Simulation summary

According to HSE06 hybrid DFT, VB3 (space group R-3m) has a density of states within about 0.2 eV of the Fermi energy of 0.236 states/eV per atom.

According to N12, LaPd4Zn (space group F-43m) has a density of states within about 0.2 eV of the Fermi energy of 0.420 states/eV per atom.

According to MS1, Ca2IrCuN2 (space group Pmmm) has a density of states within about 0.2 eV of the Fermi energy of 0.288 states/eV per atom.

At the DFT (PBEsol) level, Zr2Ir3Cd2 (space group R-3m) (+2.4% uniaxial strain along [1-100]) shows a density of states within about 0.2 eV of the Fermi energy of 0.506 states/eV per atom, a ΔE vs. the undeformed cell of 4.839 meV atom⁻¹ and a uniaxial stress σ (positive in tension) of 3.344 GPa.

According to TM, MgYInCu (space group F-43m) (fixed MgYAgCu cell) has a density of states within about 0.2 eV of the Fermi energy of 0.330 states/eV per atom and an average v_F of 7.733 10⁵ m/s.

At the HSE06 hybrid DFT level, In5N2P2As (space group R3m) shows a density of states within about 0.2 eV of the Fermi energy of 0.059 states/eV per atom.

At the vdW-DF-C09 level, LiSnSb (space group P3m1) (remark: doubtful: it relaxed to a cell whose proportions differ from the given one's by over 8%) shows a density of states within about 0.2 eV of the Fermi energy of 0.184 states/eV per atom, an average v_F of 6.578 10⁵ m/s, a Voigt–Reuss–Hill shear modulus of 13.89 GPa, a polycrystalline Young's modulus (Hill) of 35.64 GPa, an elastic stiffness constant C11 of 59.26 GPa and an elastic stiffness constant C12 of 26.50 GPa.

At the r2SCAN meta-GGA level, B19 WIr (space group Pmma) (under biaxial strain of +1.5% in the (100) plane, other dimensions fixed) shows a density of states within about 0.2 eV of the Fermi energy of 0.623 states/eV per atom, an average v_F of 5.712 10⁵ m/s, a ΔE vs. the undeformed cell of 16.70 meV atom⁻¹ and a ⟨σ_∥⟩ (tension positive) of 11.51 GPa.

At the HISS level, VCrIr3Mn3 (space group P-6m2) (uniaxial [11-20] strain of -2%) (remark: doubtful: the cells may differ in a second way, such as a distortion that only some of them made, so their differences needn't come from the stated change) shows a density of states within about 0.2 eV of the Fermi energy of 0.377 states/eV per atom, a ΔE vs. the undeformed cell of -4.704 meV atom⁻¹ and a uniaxial stress σ (positive in tension) of -4.311 GPa.

According to SG4, BaSb (space group C2/m) has a density of states within about 0.2 eV of the Fermi energy of 0.274 states/eV per atom and an average v_F of 2.821 10⁵ m/s.

According to LDA (VWN), Ti3Zn2Ge (space group P4/mmm) has a density of states within about 0.2 eV of the Fermi energy of 0.968 states/eV per atom and a maximum local spin moment of 0.000 μ_B.

At the r2SCAN meta-GGA level, TaNb2 (space group Cmcm) shows a density of states within about 0.2 eV of the Fermi energy of 1.419 states/eV per atom.

At the r2SCAN+SOC level, PtSe (space group R3m) (biaxial ε_∥ = +3%, (0001) plane) shows a density of states within about 0.2 eV of the Fermi energy of 0.469 states/eV per atom, a ΔE vs. the undeformed cell of 18.34 meV atom⁻¹ and a ⟨σ_∥⟩ (tension positive) of 4.786 GPa.

According to DFT (PBEsol), NiHfN2 (space group I41/amd) (remark: not the ground state; doubtful) has a density of states within about 0.2 eV of the Fermi energy of 0.426 states/eV per atom, a Voigt–Reuss–Hill shear modulus of 88.27 GPa, a polycrystalline Young's modulus (Hill) of 238.3 GPa, an elastic stiffness constant C11 of 456.7 GPa, an elastic stiffness constant C12 of 150.2 GPa and an elastic stiffness constant C13 of 184.8 GPa.

According to revTPSS, L12 Ni3Al (uniaxial [001] strain of +2%) has a density of states within about 0.2 eV of the Fermi energy of 0.726 states/eV per atom, an average v_F of 2.685 10⁵ m/s, a DOS spin polarization near E_F of -55.41 % and a maximum local spin moment of 0.294 μ_B. Experiment gives unstrained Ni3Al (cubic Cu3Au type (L1_2), Pm-3m) an ordered moment of 0.075 μB (for Ni, magnetisation).

According to HSE06 hybrid DFT, V4CN3 (space group Pmm2) (fixed Ta4CN3 cell) has a density of states within about 0.2 eV of the Fermi energy of 0.554 states/eV per atom.

At the r2SCAN+rVV10 level, Ta4Ti3 (space group P6/mmm) shows a density of states within about 0.2 eV of the Fermi energy of 1.577 states/eV per atom.

At the LAK level, Sr3InO (space group Pm-3m) (fixed Ba3InO cell) shows a density of states within about 0.2 eV of the Fermi energy of 0.714 states/eV per atom.

At the HSEsol level, MnSb2 (space group I4/mcm) shows a density of states within about 0.2 eV of the Fermi energy of 0.362 states/eV per atom and a maximum local spin moment of 4.238 μ_B. When MnSb2 (Pnnm) is measured, the ordered moment is 2.7 μB (for Mn, 4 K, powder neutron diffraction).

According to HSE06 hybrid DFT, Au3Ag2Sn (space group R32) has a density of states within about 0.2 eV of the Fermi energy of 0.201 states/eV per atom, a Voigt–Reuss–Hill shear modulus of 25.28 GPa, a polycrystalline Young's modulus (Hill) of 70.47 GPa, an elastic stiffness constant C11 of 143.5 GPa, an elastic stiffness constant C12 of 114.3 GPa and an elastic stiffness constant C13 of 79.37 GPa.

At the HSE06+D3(BJ) level, NbPt2S5Se (space group P3m1) shows a density of states within about 0.2 eV of the Fermi energy of 0.219 states/eV per atom.

At the r2SCAN meta-GGA level, SrAg2Cu (space group R3m) shows a density of states within about 0.2 eV of the Fermi energy of 0.367 states/eV per atom, an average v_F of 7.562 10⁵ m/s, a free-carrier plasma energy averaged over all directions of 5.316 eV, an in-plane Drude plasma frequency of 5.897 eV, a bare c-axis plasma frequency ω_p,c of 3.900 eV and a ⟨ρλ⟩ (orientational average) of 15.13 10⁻¹⁶ Ω m².

According to HSE06 hybrid DFT, Ta2Sn (space group I4/mmm) has a density of states within about 0.2 eV of the Fermi energy of 0.319 states/eV per atom and an average v_F of 6.393 10⁵ m/s.

At the r2SCAN+SOC level, LuPd (space group Cmcm) shows a density of states within about 0.2 eV of the Fermi energy of 0.604 states/eV per atom and an average v_F of 5.434 10⁵ m/s.

At the OFR2 level, Ti2Nb3 (space group R-3m) (fixed Ti2W3 cell) shows a density of states within about 0.2 eV of the Fermi energy of 1.411 states/eV per atom.

According to HSE06 hybrid DFT, Ba2CoAgC (space group P4/mmm) (under an applied pressure of 3 GPa) has a density of states within about 0.2 eV of the Fermi energy of 0.464 states/eV per atom.

At the MS2 level, TiCd2 (space group P6/mmm) shows a density of states within about 0.2 eV of the Fermi energy of 0.962 states/eV per atom, an average v_F of 2.797 10⁵ m/s, a DOS spin polarization near E_F of 15.99 % and a maximum local spin moment of 0.653 μ_B.

At the OFR2 level, HfFe5 (space group F-43m) (uniaxial [110] strain of +2.4%) shows a density of states within about 0.2 eV of the Fermi energy of 0.579 states/eV per atom, a DOS spin polarization near E_F of -16.15 % and a maximum local spin moment of 2.952 μ_B.

According to DFT (PBEsol), Ti (space group P6/mmm) (uniaxial [1-100] strain of -1.2%) (remark: doubtful: the average over energy may be far from the value at the Fermi level itself, and can even change the other way) has a density of states within about 0.2 eV of the Fermi energy of 0.987 states/eV per atom.

At the DFT (PBEsol) level, Ti7Mo (space group P4/mmm) shows a density of states within about 0.2 eV of the Fermi energy of 1.867 states/eV per atom.

According to LDA (VWN), Hf2InN (space group P63/mmc) has a density of states within about 0.2 eV of the Fermi energy of 0.360 states/eV per atom.

According to r2SCAN meta-GGA, TiMoC (space group P31m) has a density of states within about 0.2 eV of the Fermi energy of 0.596 states/eV per atom.